Compound	Space group	System	Functional	Remark	Result	expt.
NaSb	P21/c	on the r2SCAN+rVV10 structure	HSE06	-	calculated Eg 0.90 eV	band gap 0.82 eV
BaCuTeF	P4/nmm, #129	-	r2SCAN	-	formation enthalpy -2.14 eV atom⁻¹	-
LaCuOTe	P4/nmm	on the r2SCAN structure	LC-ωPBE	-	calculated Eg 6.51 eV	band gap 2.4 eV (powder, optical measurement)
KTaO3	Pm-3m	on the r2SCAN structure	QSGW with the vertex	-	calculated smallest direct gap 5.29 eV	smallest direct gap 4.15 eV (295 K, spectroscopic ellipsometry)
spinel ZnFe2O4	Fd-3m	-	LAK	-	calculated Eg 1.35 eV	band gap 1.9 eV (approximate value)
Pb2(VO)3(SeO3)5	Pnma, #62	-	PBE0	-	unit cell dimension a 17.294 Å; length of lattice vector b 10.755 Å; length of lattice vector c 9.098 Å	a = 17.013, b = 10.71, c = 9.059 Å (293 K, diffraction, on the paper's own axes)
Cs2SnI6	Fm-3m, #225	after r2SCAN+rVV10 structural relaxation	r²SCAN+rVV10 with independent particles and HSE06's gap, where absorption reaches 1 per μm	-	calculated Eg,opt 1.26 eV	-
Y2Fe14B	P42/mnm	-	HSEsol	-	unit cell dimension a 8.747 Å; length of lattice vector c 12.093 Å	a = 8.751 Å (298 K)
Heusler Cu2MnIn	-	-	PBE+D3	-	spin magnetic moment μS on the manganese atom 3.54 Bohr magnetons	-
tetragonal BaWO4	-	r2SCAN-optimized structure	r²SCAN with independent particles and HSE06's gap, where absorption reaches 1 per μm	-	calculated Eg,opt 6.43 eV	-
KV2O4(IO3)3	Ima2, #46	-	optB88-vdW	-	unit cell dimension a 13.875 Å; length of lattice vector b 10.252 Å; length of lattice vector c 7.950 Å	a = 14.136, b = 10.201, c = 8.064 Å (293 K, diffraction, on the paper's own axes)
C15 HfV2	-	-	r2SCAN	-	cohesive energy per atom 5.22 eV atom⁻¹	-
grossular (Ca3Al2Si3O12)	-	-	RPBE	-	longitudinal wave velocity vl 8.79 km/s; transverse speed of sound 5.18 km/s; θ_Debye 768 K	longitudinal speed of sound 9.31 km/s (grossular, 298 K, Voigt-Reuss-Hill average), transverse speed of sound 5.43 km/s (grossular, 298 K, Voigt-Reuss-Hill average), Debye temperature 824 K (grossular garnet, 300 K)
rock-salt SrSe	Fm-3m, #225	-	optB88-vdW	without LO-TO splitting	highest Γ-point phonon frequency 136 1/cm	zone-centre TO phonon 141 cm⁻¹
D019 YAl3	-	-	r2SCAN	-	unit cell dimension a 6.319 Å; length of lattice vector c 4.543 Å	a = 6.276, c = 4.582 Å
AlB2-type NbB2	P6/mmm	-	revPBE	-	formation enthalpy -0.72 eV atom⁻¹	formation enthalpy -246.9 kJ/mol (hexagonal)